compound	symmetry	case	theory	remark	result	measured
AlGaO3	R-3	+3% biaxial strain in the (0001) plane	PBEsol	-	strain normal to the (0001) plane -1.809 %	-
Mg2Co3Ni3C2	P4mm, No. 99	-	r2SCAN	-	density of states within about 0.2 eV of the Fermi level 0.590 states/eV per atom	-
TaWSSe3	P3m1	+1.5% biaxial strain in the (0001) plane	PBE+D3(BJ)	-	volume 20.5 Å³ per atom	-
TiNiCoAl	P4mm, No. 99	-	PBE	-	resistivity times mean free path, ρλ (mean over directions) 11.47 10⁻¹⁶ Ω m²; resistivity times mean free path, ρλ (in the basal plane) 11.51 10⁻¹⁶ Ω m²; resistivity times mean free path, ρλ (along c) 11.37 10⁻¹⁶ Ω m²	-
GeSi2	P-3m1, No. 164	(0001) biaxial strain, ε = +1.2%	GW (G₀W₀@PBE)	-	theoretical band gap 0.85 eV	-
ScAl3O6	R3, No. 146	-1.5% biaxial (0001) strain at constant perpendicular cell length	MACE-MPA-0 (machine-learned potential)	-	energy relative to the unstrained cell 7.505 meV/atom; mean in-plane stress, positive in tension -8.778 GPa	-
WRuIr2O8	Cmmm	-	PBE	-	density of states within about 0.4 eV of the Fermi level 0.399 states/eV per atom; shear modulus (Hill average) 89.71 GPa; Young's modulus (Hill average) 241.4 GPa; Poisson's ratio (Hill average) 0.345; longitudinal speed of sound in a polycrystal 6.189 km/s; transverse speed of sound in a polycrystal 3.009 km/s	-
MnB2	P6/mmm	-3% biaxial strain in the (0001) plane	SevenNet-l3i5 (machine-learned potential)	-	energy relative to the unstrained cell 21.73 meV/atom; mean in-plane stress, positive in tension -16.37 GPa	-
ZrSi3C2Ge2	Pm, No. 6	-	PBE	-	energy of formation -0.02 eV per atom	-
beta-Mg3As2	-	-	PET-OMAD-S (machine-learned potential)	-	volume 21.0 Å³ per atom	Mg3As2 (Pn-3m): volume 22.70 Å³/atom (diffraction)
Cd2AsCl	P3m1, No. 156	-	PET-OMAD-S+D3(BJ) (machine-learned potential)	-	bulk modulus 31 GPa	-
ordered Hf0.2Zr0.8N	I4/m, No. 87	uniaxial [001] strain of -0.5%	LDA	-	volume 11.5 Å³ per atom	-
LiRuZn2	Fm-3m, No. 225	-	PBEsol	-	lowest optical phonon at the zone centre (negative if imaginary) 181.5 cm⁻¹	-
ordered ZnSe0.5S0.5	P3m1, No. 156	-	MACE-MPA-0 (machine-learned potential)	-	energy of formation -0.76 eV per atom	-
ordered CdS0.4Se0.4Te0.2	I4mm, No. 107	-	PBEsol	-	density of states within about 0.2 eV of the Fermi level 0.138 states/eV per atom	-
Zr2CN	R-3m, No. 166	-	r2SCAN	-	lattice constant a 3.288 Å; lattice constant c 16.13 Å; density 6.874 g/cm³; mean distance to the nearest neighbour 2.322 Å; shortest distance from Zr to its first shell of neighbours 2.317 Å; longest distance from Zr to its first shell of neighbours 2.335 Å	-
BaMnSb2	I4/mmm, No. 139	(001) biaxial strain, ε = +0.5%	PBE	-	largest spin moment on one atom 3.795 μB; energy relative to the unstrained cell 0.362 meV/atom; mean in-plane stress, positive in tension 0.378 GPa	BaMnSb2 (I4/mmm): ordered moment 3.95 μB (for Mn, at 4 K, by neutron diffraction, on a single crystal)
LiFeMnO4	Imma, No. 74	-	r2SCAN	-	net moment 1.11 μB per atom	-
ordered MoS0.5Se1.5	-	nanosheet, in-plane ε_xx = ε_yy = -1.5%	PBE	-	hole mass (harmonic mean over directions) 0.657 m_e	-
Ge3Si11	Imm2, No. 44	at a pressure of 6 GPa	PBE	-	hole mass (harmonic mean over directions) 0.204 m_e	-
GeNiSi	F-43m	on the lattice of CoNiSi	PET-OMat-S (machine-learned potential)	-	lowest optical phonon at the zone centre (negative if imaginary) 274.3 cm⁻¹	-
BaAlGe	P-6m2, No. 187	-	PBEsol	-	lowest optical phonon at the zone centre (negative if imaginary) 48.76 cm⁻¹	-
FeCo3	Cmmm, No. 65	(001) biaxial strain, ε = +1.2%	PBEsol	-	density of states within about 0.2 eV of the Fermi level 1.004 states/eV per atom; mean Fermi velocity 3.077 10⁵ m/s; spin polarisation near the Fermi level -66.99 %; largest spin moment on one atom 2.511 μB; energy relative to the unstrained cell 4.263 meV/atom; mean in-plane stress, positive in tension 5.117 GPa	-
Sn5Cu3O8	P4mm, No. 99	-	LDA+U	-	density of states within about 0.4 eV of the Fermi level 0.334 states/eV per atom	-
SnPbSSe	Pmc21, No. 26	-	r2SCAN+rVV10	-	volume 26.5 Å³ per atom	-
SnSSe	-	nanosheet, in-plane ε_xx = ε_yy = +1.2%	r2SCAN	doubtful	electron affinity 5.13 eV	-
Ge9Sn2Si	Cm, No. 8	uniaxial [001] strain of -0.75%	LDA	-	longest distance from Sn to its first shell of neighbours 2.588 Å; mean transverse strain 0.181 %	-
SnZnSe2	P4mm, No. 99	at a pressure of 2 GPa	r2SCAN+D3(BJ)-ATM	-	density of states within about 0.4 eV of the Fermi level 0.211 states/eV per atom	-
V2ZrSnH2	Pmm2	-	PBE	-	volume 12.7 Å³ per atom	-
TaPbSe2	P-6m2, No. 187	at a pressure of 4 GPa	PET-MAD-S 1.6 (machine-learned potential)	-	volume 23.3 Å³ per atom	TaPbSe2 (P-6m2) at ambient pressure: volume 23.96 Å³/atom (diffraction)
HfMoCN	R3m	-	PET-MAD-S 1.6 (machine-learned potential)	-	volume 11.1 Å³ per atom	-
GeSe	-	sheet, +2% biaxial strain in its plane	HSE06@PBE	-	theoretical smallest direct gap 1.440 eV	-